Computed values

1. GeGa2Sb2S7 in P3m1: rVV10 E_form -0.45 eV/atom
2. monoclinic BGa3N8Sc4 in #6, at 1.5 GPa: PBE volume 12.3 Å³/atom
3. monoclinic Au3Cu5Sn8 in #6, +3% uniaxial strain along [001]: WC electronic density of states near the Fermi level (within about 0.4 eV) 0.330 states/eV per atom
4. TaNb3Si3Ge in Pm: PBEsol volume 16.0 Å³/atom
5. WMoN2 in P-3m1, +3% biaxial strain in the (0001) plane, other dimensions held: PBE average nearest-neighbor distance 2.220 angstrom, shortest Mo nearest-neighbour distance 2.237 angstrom, longest Mo–X distance (X = first-shell neighbor) 2.237 angstrom
6. orthorhombic BC2N in #17: PBEsol+D3(BJ) calculated E_g (direct) 1.970 eV
7. monoclinic InS in #12, +1% biaxial strain in the (001) plane, other dimensions held: rev-vdW-DF2 calculated energy band gap 0.63 eV; vs experiment: unstrained InS (Pnnm): band gap 1.9 eV (single crystal, 300 K, optical measurements)
8. MoReS4, 2D sheet, -1.5% biaxial strain in its plane: PBEsol vacuum work function 4.50 eV
9. rhombohedral BiSb3Se3Te3 in #160: PET-OMat-S+D3(BJ) (machine-learned potential) volume 29.5 Å³/atom
10. tetragonal FeO6Ta2 in #136, no spin: PBEsol+U (remark: doubtful: it includes the strain energy of another functional's geometry) E − E_FM (reference started ferromagnetic) 1980 meV per Fe atom
11. Zn3S2Te in P3m1: LDA E_form -0.65 eV/atom
12. triclinic NaH4N3C3O4 in #2, +2% uniaxial strain along [001]: PBE+D3(BJ) longest O–X distance (X = first-shell neighbor) 1.261 angstrom, avg. transverse strain ε_T -0.668 %
13. tetragonal BrCl2CsPb in #123, -1% biaxial strain in the (100) plane: LDA harmonic average of the effective mass of holes over crystal directions 0.117 m₀, elastic strain energy 1.860 meV per atom, ⟨σ_∥⟩ (tension positive) -0.799 GPa
14. monoclinic Ni5Pt in #12: PBE magnetic moment 0.61 μ_B/atom
15. trigonal Mg2O3Zn in #164, +1.5% biaxial strain in the (0001) plane: PBEsol (remark: without LO-TO splitting) top zone-centre optical mode 598 cm^-1
16. trigonal MgN2Si in #156, +1.5% biaxial strain in the (0001) plane: GW (G0W0 from PBE) calculated energy band gap 2.56 eV; vs experiment: unstrained MgN2Si (Pna21): band gap 5.6 eV (X-ray emission and absorption)
17. fluorite-type F2Pb: PBE calculated E_g (direct) 4.566 eV; vs experiment: band gap 5.0 eV (CaF2 type, approximate)
18. trigonal O8Si3Ti in #143, at 1.5 GPa: r²SCAN volume 16.4 Å³/atom
19. orthorhombic ordered Mg0.75Hg0.25Se0.5Te0.5 in #47: PET-OMat-S (machine-learned potential) lowest zone-center optical phonon frequency (negative if imaginary) -35.39 cm^-1
20. trigonal ordered MoS0.5SeTe0.5 in #156, +1.5% biaxial strain in the (0001) plane: LDA (VWN) calculated energy band gap 0.27 eV
21. rhombohedral B2HgO6Sr2 in #166: PET-OMAD-S+D3(BJ) (machine-learned potential) volume 12.6 Å³/atom
22. orthorhombic Ni25Y4Zr in #65: PBE calculated lowest unoccupied minus highest occupied band energy on the Brillouin-zone sampling grid (can exceed the band gap, 0 if smaller than 0.1 eV) 0.00 eV
23. monoclinic Bi7GeZr4 in #6: PBEsol volume 25.0 Å³/atom
24. SiGeO4 in Pnc2: SevenNet-0 (machine-learned potential) E_form -2.08 eV/atom